{"compound": "Co2 Ge1 Nb2 Ti1", "space_group": "Pmc2₁", "method": "MACE-MPA-0 (machine-learned potential)", "lowest ω_opt(Γ) (< 0 if imaginary) [cm-1]": 57.08}
{"compound": "NO2", "space_group": "P-1", "system": "at 3 GPa", "method": "r2SCAN+D3(BJ)", "remark": "doubtful", "electron band mass [m_0]": 2.51}
{"compound": "HfPtS3Te", "space_group": "P3m1", "system": "+4.5% uniaxial strain along [0001]", "method": "MN15-L", "median optical transition energy [eV]": 3.264}
{"compound": "Si1 V1", "space_group": "P2₁3", "method": "HSE06", "E_f [eV atom⁻¹]": -0.52}
{"compound": "Mg8 Se1 Te7", "space_group": "R3m", "method": "MACE-MPA-0 (machine-learned potential)", "bulk modulus B0 [GPa]": 38}
{"compound": "As4 Se3", "space_group": "R3̄m", "method": "r2SCAN+D3(BJ)", "ρ [g cm⁻³]": 5.609, "⟨dNN⟩ [Å]": 2.610, "cell length a [Å]": 3.754, "c [Å]": 78.09, "average first-shell bond length around the As site [Å]": 2.639}
{"compound": "Mg4Sb2S", "space_group": "I4/mmm", "method": "r²SCAN", "volume per atom [A^3/atom]": 23.8}
{"compound": "Mo2 W7", "space_group": "P3̄m1", "method": "PET-OMat-S (machine-learned potential)", "volume per atom [A^3/atom]": 16.1}
{"compound": "Hf1 Se8 Sn2 Zr1", "space_group": "P3m1", "method": "r2SCAN+rVV10", "electron band mass [m_0]": 0.44}
{"compound": "TiCu2Al", "space_group": "Fm-3m", "system": "-1.2% biaxial strain in the (111) plane", "method": "PBEsol", "mean density of states in a window of roughly ±0.2 eV centred on EF [states/eV per atom]": 0.416, "average vF [10⁵ m/s]": 5.035, "strain energy [meV/atom]": 4.479, "mean in-plane normal stress in the tension-positive convention [GPa]": -4.151}
{"compound": "Ca1 La2 Nb2 O9", "space_group": "I4/mmm", "method": "vdW-DF-C09", "remark": "doubtful: it includes the strain energy of another functional's geometry", "E_f [eV atom⁻¹]": -3.42}
{"compound": "VW3S3Se5", "space_group": "P3m1", "method": "r2SCAN+D3(BJ)", "net spin moment [μB/atom]": 0.08}
{"compound": "Cu1 Ni3 Pt4", "space_group": "P4/mmm", "method": "EAM (force field)", "volume per atom [A^3/atom]": 12.7}
{"compound": "Au2 Ni1 Sn1", "space_group": "P4/mmm", "method": "MACE-MPA-0 (machine-learned potential)", "Hill-averaged shear modulus GH [GPa]": 16.83, "E_VRH [GPa]": 47.70, "C11 [GPa]": 94.42, "C12 [GPa]": 82.14, "C13 [GPa]": 90.76, "C33 [GPa]": 217.7}
{"compound": "monoclinic NaSbS₂", "space_group": "C2/c", "system": "C2/c before relaxation", "experiment": "band gap = 1.73 eV (monoclinic, powder, 300 K, UV-Vis diffuse reflectance)", "method": "PBEsol", "calculated band gap [eV]": 0.38}
{"compound": "Ba2 O5 W1", "space_group": "Pnma", "system": "(001) in-plane biaxial strain of +1.5%", "method": "HSE06", "maximum first-shell Ba–neighbour separation r_max [Å]": 3.115, "strain component in the direction normal to (001) [%]": -1.137}